DFT results

According to GFN1-xTB (tight binding), AlGaP2 [#160] ((11-20) biaxial strain, ε = +1%) has a strain-induced change in total energy of 1.931 meV per atom and an average of the two in-plane principal stresses (tension taken as positive) of 1.395 GPa. According to PBE, a 2D sheet of Hf2S8SnTi (ΔL/L0 = +1.5% along the in-plane direction orthogonal to a shortest lattice vector, other dimensions clamped) has a valence band maximum below the vacuum level of 6.37 eV. Experimentally, Ge (Fd-3m) at ambient pressure has a volume of 22.64 Å³/atom (298 K, diffraction). According to GFN1-xTB (tight binding), germanium (Ge) (under an applied pressure of 1.5 GPa) has a cell volume per atom of 23.9 Å³/atom. Experimentally, unstrained NiS (phase not stated) has a bulk modulus of 156 GPa. According to PBEsol, NiS [P42/mmc] (on the lattice of PtS) has a bulk modulus B0 of 45 GPa. According to SevenNet-l3i5 (machine-learned potential), Co4MoZr [#216] has an E_f of -0.16 eV atom⁻¹. At the PBEsol level, MgO2Zn [#12] (remark: doubtful) shows a hole effective mass mh* harmonically averaged over directions of 1.030 m0. According to MACE-MPA-0+D3(BJ) (machine-learned potential), NbO5V [#62] ((001) biaxial strain, ε = +1.2%) has a cell volume per atom of 17.3 Å³/atom. According to PBEsol, WMoN2 [P3m1] (-1.5% biaxial strain in the (10-10) plane, other dimensions held) has a mean NN distance of 2.124 Å, a shortest center-to-vertex distance in the W coordination polyhedron of 2.104 Å and a maximum first-shell W–neighbour separation r_max of 2.202 Å.